Simulation summary

| Formula | Space group | Case | Method | Remark | Result | experiment |
|---|---|---|---|---|---|---|
| WGa | No. 63 | - | DFT (r2SCAN) | - | volume 15.1 Å³/atom | - |
| ScGeTe3 | No. 162 | - | PET-OMat-S+D3(BJ) (machine-learned potential) | - | elastic constant C44 12.20 GPa; Poisson's ratio (Hill average) 0.230 | - |
| CaMgGe | No. 216 | - | evGW0@r2SCAN | - | calculated band gap 1.24 eV | - |
| In3Te2S2 | No. 12 | - | DFT (PBEsol) | - | density 6.093 g/cm³; mean distance to the nearest neighbour 2.727 Å; lattice constant a 13.06 Å; lattice constant b 3.978 Å; lattice constant c 7.017 Å; β of the conventional cell 97.05 ° | - |
| Sc2YGaN4 | No. 160 | - | vdW-DF3-opt1 | - | energy of formation -1.60 eV/atom | - |
| La2O | No. 123 | - | WC | - | density of states within about 0.2 eV of the Fermi level 0.941 states/eV per atom; mean Fermi velocity 4.237 10⁵ m/s | - |
| Mg3Zr2Ru | No. 123 | - | DFT-LDA | - | calculated band gap 0.00 eV | - |
| CaNi2Si2N | No. 139 | - | hybrid DFT (HSE06) | without LO-TO splitting | top optical phonon 963 cm-1 | - |
| KLaSnF6 | P3 | - | PET-MAD-S 1.6 (machine-learned potential) | - | elastic constant C44 24.78 GPa; Poisson's ratio (Hill average) 0.320; longitudinal speed of sound in a polycrystal 4.081 km/s; transverse speed of sound in a polycrystal 2.098 km/s; elastic Debye temperature 279.8 K | - |
| TaSe2H | No. 8 | - | r2SCAN+D3(BJ) | - | volume 16.8 Å³/atom | - |
| GaAsO4 | No. 82 | - | PBEsol+U | - | volume 15.8 Å³/atom | GaAsO4 (P3121): volume = 13.61 Å³/atom (173 K, diffraction) |
| WS2 | No. 194 | on the lattice of WSe2 | r2SCAN+rVV10 | - | mean distance to the nearest neighbour 2.443 Å; mean distance from the S site to its 3 nearest neighbours 2.443 Å | - |
| PdPtNi2Ge2 | P4mm | - | MS-B86bl | doubtful: it includes the strain energy of another functional's geometry | energy of formation -0.48 eV/atom | - |
| MgGaAl | No. 107 | - | PET-MAD-S 1.6 (machine-learned potential) | - | bulk modulus 55 GPa | - |
| Ba2ReH7 | No. 8 | -1.6% biaxial strain in the (001) plane | hybrid DFT (HSE06) | - | calculated band gap 2.41 eV | - |
| Co2NiGe2 | No. 160 | at 4 GPa | DFT (r2SCAN) | - | lattice constant a 3.860 Å; lattice constant c 13.38 Å; density 9.287 g/cm³; mean distance to the nearest neighbour 2.341 Å; shortest distance from Co to its first shell of neighbours 2.314 Å; longest distance from Co to its first shell of neighbours 3.002 Å | - |